Calculated properties

orthorhombic WTiO4 [#65], uniaxial strain ε = +1% along [001] by DFT-PBEsol => average DOS within approximately ±0.2 eV of the Fermi level 0.601 states/eV per atom, strain energy E_s 0.912 meV atom⁻¹, uniaxial tensile stress (negative in compression) 2.879 GPa
orthorhombic ordered In0.5Ga0.5P [#26] by DFT-PBE => m_e* 0.07 mₑ [expt.: In0.5Ga0.5P (alloy, F-43m): electron mass = 0.092 m_e (film, optically detected cyclotron resonance)]
tetragonal Hf2ZrTiO8 [#111], under biaxial strain of -1.5% in the (001) plane by DFT (LDA) => lattice strain Δd/d_0 of the (001) planes 1.069 %
cubic NaMnH3 [#221], +1.5% biaxial strain parallel to (111), zero out-of-plane strain by MS2 (remark: not the ground state) => total magnetic moment per atom 0.00 μB/atom
trigonal HfNb2CN2 [#156], under biaxial strain of -1.5% in the (0001) plane by DFT (LDA) => average DOS within approximately ±0.2 eV of the Fermi level 0.403 states/eV per atom, strain energy E_s 7.410 meV atom⁻¹, half-trace of the in-plane stress tensor (compression negative) -6.759 GPa
triclinic Hf3WO8 [#1] by DFT-PBE => lattice parameter a 5.111 Å, b 5.164 Å, lattice parameter c 5.330 Å, ρ 10.18 g/cm^3, avg. NN distance r_NN 2.070 Å
Ga3NAs2 [P3m1] by DFT-PBE => average DOS within approximately ±0.2 eV of the Fermi level 0.104 states/eV per atom
tetragonal VFeN2 [#115] by DFT-PBE => total magnetic moment per atom 0.17 μB/atom